| crystal | symmetry | case | theory | average volume per atom [A^3/atom] | experimental value |
|---|---|---|---|---|---|
| orthorhombic Ti5Ru6 | Immm | (100)-plane biaxial strain: +2% | GGA-PBEsol | 15.0 | - |
| tetragonal Ca2Ir3As4 | P4mm | - | TM | 18.6 | - |
| monoclinic Sb5BP6 | C2/m | - | GGA-PBEsol | 21.0 | - |
| monoclinic Co3Pd2Si5 | C2/m | - | GGA-PBEsol | 12.5 | - |
| Fe2Se3 | R-3c | - | GGA-PBEsol | 15.6 | - |
| Ag2ScInS4 | P2221 | - | GGA-PBEsol | 23.5 | - |
| rhombohedral V3Cr2C2N3 | R3m | - | SevenNet-l3i5 (machine-learned potential) | 8.9 | - |
| monoclinic C2H7ClN4O5 | P21/c | under 4 GPa | PET-OMat-S+D3(BJ) (machine-learned potential) | 8.3 | - |
| Ba3Co2O6 | I4/mmm | - | PBE+U | 15.8 | - |
| orthorhombic Sr2LuInTe4 | Imma | C2/m-ordered, unlike-pair fraction 46% | r²SCAN | 35.0 | - |
| guanajuatite (Bi2Se3) | - | - | GGA-PBEsol | 27.4 | volume = 28.11 Å³/atom (diffraction) |
| monoclinic CoFe | C2/m | - | PET-OMat-S (machine-learned potential) | 10.1 | CoFe (Pm-3m): volume = 11.66 Å³/atom (diffraction) |
| trigonal SnTaMoS6 | P3m1 | - | LDA | 18.6 | - |
| orthorhombic K3AuSn4 | Pmmn | - | GGA-PBEsol | 35.3 | - |
| cubic Y2Si2O7 | Fd-3m | uniaxial strain ε = +1% along [110] | r²SCAN | 10.2 | unstrained Y2Si2O7 (C2/m): volume = 12.92 Å³/atom (280 K, diffraction) |
| tetragonal Sr2ScRuO6 | P4/mmm | P4/mmm-ordered, unlike-pair fraction 67% | GGA-PBEsol | 12.5 | - |
| cubic NiGe | Pm-3m | - | GGA-PBEsol | 12.6 | NiGe (Pnma): volume = 13.40 Å³/atom (diffraction) |
| orthorhombic AgCu2 | Cmcm | - | MACE-MPA-0 (machine-learned potential) | 14.1 | - |
| monoclinic Ga2Al2P3Sb | Cm | - | GAM | 22.9 | - |
| orthorhombic Ti6CrSb2 | Amm2 | under 9 GPa | GGA-PBEsol | 16.1 | - |
| rhombohedral KSc2NbO6 | R3 | - | HSE06 | 12.8 | - |
| trigonal CsNaCd2Sb2 | P-3m1 | uniaxial strain ε = -1.5% along [1-100] | PET-MAD-S 1.6 (machine-learned potential) | 32.5 | - |
| trigonal GeSb4Se7 | P-3m1 | under 4 GPa | rev-vdW-DF2 | 24.4 | - |
| Zr4N5 | I4/m | -0.8% biaxial strain in the (001) plane | PET-OMAD-S (machine-learned potential) | 12.7 | - |
| tetragonal Li2CdSiTe4 | I-42m | - | GGA-PBEsol | 29.7 | - |
| Cd4ZnS5 | R3m | - | GGA-PBEsol | 23.7 | - |
| monoclinic Zn2Ge3 | C2/m | - | r²SCAN | 17.6 | - |
| SeO2 | I41/amd | - | rev-vdW-DF2 | 13.2 | SeO2 (P42/mbc): volume = 14.58 Å³/atom (139 K, diffraction) |
| tetragonal WSe3 | P4/mbm | - | rev-vdW-DF2 | 34.8 | - |
| tetragonal Zr8C4O | P-4m2 | (001)-plane biaxial strain: +1.5% | GGA-PBEsol | 15.7 | - |
| trigonal Pb3MnBi2O9 | P-3m1 | - | HSEsol | 13.9 | - |
| rhombohedral V5Ga2C3 | R-3m | - | GGA-PBEsol | 11.0 | - |